* rhombohedral Sn4GeS3Te2 [R3m, rhombohedral], (0001) plane strained biaxially by +0.5%: GGA-PBE strain perpendicular to the (0001) plane -0.636 %
* hexagonal Ta2NbN3 [P-6m2, hexagonal], +1.6% uniaxial strain parallel to [1-100]: MACE-MPA-0 (machine-learned potential) atomic volume 11.0 A^3/atom
* half-Heusler LiAlGe: WC near-Fermi-level density of states (DOS, window half-width ≈ 0.2 eV) 0.029 states/eV per atom
* orthorhombic InB3N3P [Pmm2, orthorhombic]: revPBE+D3(BJ) (remark: doubtful: the gap is so narrow that the bands may be inverted) orientationally averaged effective hole mass (harmonic average) 0.558 m_0
* hexagonal CaInNH2 [P-6m2, hexagonal]: HSE computed band gap 1.54 eV
* orthorhombic LaSO [Cmce, orthorhombic]: MACE-MPA-0 (machine-learned potential) atomic volume 19.6 A^3/atom [measured: volume 19.43 Å³/atom (diffraction)]
* ZrVN2 [P-6m2]: r²SCAN near-Fermi-level density of states (DOS, window half-width ≈ 0.2 eV) 0.675 states/eV per atom, mean magnitude of the group velocity on the Fermi surface 3.449 10⁵ m/s
* monoclinic ordered Sb2S1.5Te1.5 [Cm, monoclinic]: PBE+D3(BJ) formation enthalpy -0.20 eV atom⁻¹
* Co3NiSi8 [Pm-3m], +2.4% uniaxial strain along [001]: GGA-PBEsol near-Fermi-level density of states (DOS, window half-width ≈ 0.4 eV) 0.306 states/eV per atom
* 2H-PbI2, (0001) in-plane biaxial strain of -3.6%, no out-of-plane cell relaxation: LDA average electron effective mass 0.26 m_0
* orthorhombic B4N3Sb [Pmm2, orthorhombic]: GGA-PBEsol formation enthalpy -0.17 eV atom⁻¹
* PbCd2SSe2 [P-3m1], +3.6% biaxial strain in the (0001) plane, other dimensions held: WC (remark: without LO-TO splitting) highest-frequency Γ mode without LO–TO splitting 193 1/cm